Computed values

## NiRh2Al3 (P-3m1)
PBEsol results
theoretical band-gap energy: 0.00 eV

## La12Pb3Al (P4/mmm)
PBEsol results
bulk modulus B_0: 45 GPa

## Na2ZnSiSe4 (I-4), at 4 GPa
r²SCAN results
conduction-band effective mass: 0.24 m_e

## C5H5FIN (P21/m)
HSE06+D3 results
average volume per atom: 14.0 Å³/atom

## MnWSe4 (P2/c)
PET-OMat-S (machine-learned potential) results
average volume per atom: 19.3 Å³/atom

## Ti2TaW5 (P42/mmc)
PET-MAD-S 1.6 (machine-learned potential) results
formation energy from the elements: -0.07 eV/atom

## Sr2FeO3Cl (P4/nmm), on the lattice of Ca2FeO3Cl
optB88-vdW results
density of states within about 0.4 eV of the Fermi energy: 0.384 states/eV per atom
spin polarization ratio near the Fermi energy: -70.40 %
highest spin moment of any atom: 3.447 μ_B
measured: Sr2FeO3Cl (P4/nmm): ordered moment 3.93 μB (for Fe, at 4 K, by neutron diffraction, on a powder)

## zinc blende manganese(II) telluride, -0.75% biaxial strain in the (111) plane
r²SCAN results
highest spin moment of any atom: 4.510 μ_B
orbital magnetic moment of the most magnetic element: 0.012 μ_B
strain energy: 0.773 meV atom⁻¹
mean biaxial stress (tension positive): -0.509 GPa
measured: unstrained MnTe (NiAs type, P63/mmc): ordered moment 5 μB (for Mn)

## defect chalcopyrite mercury gallium selenide (I-4), +1% uniaxial strain along [001]
HSE06@PBE results
theoretical band-gap energy: 1.77 eV
measured: unstrained HgGa2Se4 (I-4): band gap 1.95 eV

## ScRhSnAl4 (P4/mmm), +0.5% biaxial strain in the (100) plane
HISS results
theoretical band-gap energy: 0.00 eV

## C7H5ClO2 (P21)
HSE06+D3 results
theoretical band-gap energy: 3.21 eV

## AgCu2Cl4 (P-42m)
AM05 results
theoretical band-gap energy: 0.00 eV

## BaCdO2 (P4/mmm)
MACE-MPA-0 (machine-learned potential) results
average volume per atom: 18.0 Å³/atom
measured: BaCdO2 (Pnma): volume 16.86 Å³/atom (diffraction)

## AsFCl2 (Cm), at 1 GPa
r2SCAN+D3(BJ) results
remark: doubtful: it relaxed to a cell whose proportions differ from the given one's by over 8%
hole eff. mass (directional harmonic avg.): 1.368 m_e

## ordered In0.25Al0.75P0.25As0.75 (Pmm2)
BEEF-vdW results
formation energy from the elements: -0.43 eV/atom

## ordered Cs0.5Rb0.5LaO2 (P-6m2), -3% uniaxial strain along [1-100], other dimensions held
PBEsol results
optical absorption threshold at 10 per micron: 4.229 eV
R at 589 nm: 13.37 %
n(589 nm): 2.153
k at 589 nm: 0.000
n(193 nm): 2.221
k at 193 nm: 1.035

## HfPd (P4/nmm), +3% biaxial strain in the (110) plane
PET-OMat-S (machine-learned potential) results
average volume per atom: 19.1 Å³/atom

## Ti3Ir4 (I4/mmm)
rMS-RPBEl results
theoretical band-gap energy: 0.00 eV

## YGa2 (Cmcm), on the lattice of YSn2
PBEsol results
density of states within about 0.2 eV of the Fermi energy: 0.802 states/eV per atom

## ordered GeS0.25Se0.25Te0.5 (P4/mmm)
SevenNet-l3i5 (machine-learned potential) results
formation energy from the elements: -0.09 eV/atom

## Cr3Co (Pm-3n), +1.6% uniaxial strain along [001]
HSEsol results
net magnetization: 0.74 μ_B/atom

## CaMg5Se6 (C2/m), +1.6% biaxial strain in the (100) plane
PBEsol results
conduction-band effective mass: 0.34 m_e

## Ga2Al4AsBi5 (P3m1)
r²SCAN results
formation energy from the elements: -0.07 eV/atom

## RuSn2 (I4/mcm)
r²SCAN results
average volume per atom: 19.6 Å³/atom
measured: volume 19.37 Å³/atom (diffraction)